Calculated properties

At the r2SCAN meta-GGA level, Zr11VO24 (P1) (remark: the magnetic order is undecided) shows a largest atomic moment of 0.75 μB, a magnetisation of 0.03 T and a lead of parallel spins over the best other order of 0.0 meV per magnetic atom.
At the r2SCAN meta-GGA level, Sc3ZnC (Pm-3m) shows a largest atomic moment of 0.15 μB, a magnetisation of 0.11 T, a size of the spin polarisation at Fermi level of 52 % and a lead of parallel spins over the best other order of 12 meV per magnetic atom.
According to DFT (PBEsol), YCrB4 (Pbam) has a largest atomic moment of 0.73 μB, a magnetisation of 0.00 T and a lead of parallel spins over the best other order of -20 meV per magnetic atom.
According to r²SCAN+U, Y2V3O9 (P21) has a largest atomic moment of 0.82 μB, a magnetisation of 0.22 T and a lead of parallel spins over the best other order of 2 meV per magnetic atom.
As measured, Cu2Fe2Ge4O13 (P21/m) has an ordered moment of 3.62 μB (monoclinic, antiferromagnetic state, for Fe, 1.5 K, neutron diffraction). According to r²SCAN+U, Cu2Fe2Ge4O13 (P21/m) has a largest atomic moment of 4.00 μB, a magnetisation of 0.00 T and a lead of parallel spins over the best other order of -29 meV per magnetic atom.
According to r2SCAN meta-GGA, ScCrC2 (P63/mmc) has a largest atomic moment of 1.21 μB, a magnetisation of 0.00 T, a size of the spin polarisation at Fermi level of 0.00 % and a lead of parallel spins over the best other order of -72 meV per magnetic atom.
At the r2SCAN meta-GGA level, Ag2InF6 (P321) shows a largest atomic moment of 0.36 μB, a magnetisation of 0.09 T, a size of the spin polarisation at Fermi level of 100 % and a lead of parallel spins over the best other order of 13 meV per magnetic atom.
At the r2SCAN meta-GGA level, Sr5Ga3 (I4/mcm) shows a largest atomic moment of 0.21 μB, a magnetisation of 0.02 T, a size of the spin polarisation at Fermi level of 46 % and a lead of parallel spins over the best other order of 13 meV per magnetic atom.
According to r2SCAN meta-GGA, La3ZnGe3 (Imm2) (remark: the magnetic order is undecided) has a largest atomic moment of 0.18 μB, a magnetisation of 0.00 T, a size of the spin polarisation at Fermi level of 0.00 % and a lead of parallel spins over the best other order of -4 meV per magnetic atom.
At the r²SCAN+rVV10 level, K4RuO4 (I4/m) (remark: the magnetic order is undecided) shows a largest atomic moment of 0.99 μB, a magnetisation of 0.15 T and a lead of parallel spins over the best other order of 1 meV per magnetic atom.
At the r2SCAN meta-GGA level, NaFe4As12 (Im-3) shows a largest atomic moment of 1.16 μB, a magnetisation of 0.00 T, a size of the spin polarisation at Fermi level of 0.00 % and a lead of parallel spins over the best other order of -6 meV per magnetic atom.
At the r2SCAN meta-GGA level, Fe8Si (C2/m) shows a largest atomic moment of 2.84 μB, a magnetisation of 2.27 T, a size of the spin polarisation at Fermi level of 13 % and a lead of parallel spins over the best other order of 85 meV per magnetic atom.